hexagonal PNbS4 (P-6m2) / PBE+D3(BJ) / calculated density: 3.871 g/cm³ / mean nearest-neighbour distance: 2.436 Å / lattice constant a: 3.235 Å / c-axis length: 11.94 Å / average of the 6 shortest interatomic distances from the P site: 2.421 Å
orthorhombic HfTiGe2 (Pmma) / LAK (remark: doubtful: it includes the strain energy of another functional's geometry) / formation enthalpy: -0.3 eV per atom
rhombohedral Li2HCl (R-3m), [1-100] axis strained uniaxially by +3% / PBE0@PBE / theoretical min. direct gap: 5.637 eV
Ca2ZrVS6 (P-3m1) / SevenNet-l3i5 (machine-learned potential) / C11: 62.70 GPa / C12: 32.42 GPa / C13: 18.23 GPa / C33: 91.62 GPa / C44: -83.57 GPa
WPt3 (I4/mmm) / PBE / lattice constant a: 3.919 Å / c-axis length: 8.078 Å / calculated density: 20.59 g/cm³ / mean nearest-neighbour distance: 2.771 Å / smallest first-neighbour distance of tungsten: 2.771 Å / maximum first-shell bond length around tungsten: 2.814 Å
Ta (Im-3m), at 2 GPa / r2SCAN / atomic volume: 18 A^3/atom [measured: Ta (Im-3m) at ambient pressure: volume = 18.01 Å³/atom (diffraction)]
tetragonal NaAlTe2 (I4/mcm) / HSEsol / theoretical energy band gap: 1.9 eV
cubic Mo6PbSn (Pm-3) / WC / theoretical energy band gap: 0.0 eV
orthorhombic vanadium sesquioxide (Pnma) / PBE / atomic volume: 9 A^3/atom [measured: V2O3 (R-3c): volume = 9.91 Å³/atom (diffraction)]
orthorhombic potassium niobate, starting from the Pm structure / PBEsol / atomic volume: 13 A^3/atom [measured: volume = 12.94 Å³/atom (diffraction)]
orthorhombic GaAlN2 (Pna21) / MACE-MPA-0 (machine-learned potential) / structural energy difference relative to the P2/m form: -382.4 meV per atom
beta-gallium selenide, +1.6% (0001) biaxial strain, out-of-plane dimension fixed / PET-OMat-S+D3(BJ) (machine-learned potential) / strain-induced change in total energy: 4.417 meV per atom / ⟨σ∥⟩ (tension positive): 1.732 GPa
rutile magnesium fluoride (P42/mnm) / revPBE+D3(BJ) / structural energy difference relative to the Pa-3 form: -26.72 meV per atom
paraelectric LiNbO3 (R-3c), -1% biaxial strain in the (0001) plane / PET-MAD-S 1.6 (machine-learned potential) / atomic volume: 10 A^3/atom [measured: unstrained LiNbO3 (R-3c): volume = 10.29 Å³/atom (diffraction)]
trigonal Pb3SiC2 (P3m1) / r2SCAN+rVV10 / formation enthalpy: 0.6 eV per atom
CrZrCN (R3m), on the lattice of CrTiCN / PBE / average DOS within approximately ±0.2 eV of the Fermi level: 0.683 states/eV per atom / average band velocity magnitude at EF: 2.644 10⁵ m/s / spin polarization around the Fermi energy: 48.42 % / largest local spin magnetic moment μ_spin: 1.710 μB / ħω_p (directional average): 4.630 eV / ab-plane unscreened plasma frequency: 4.343 eV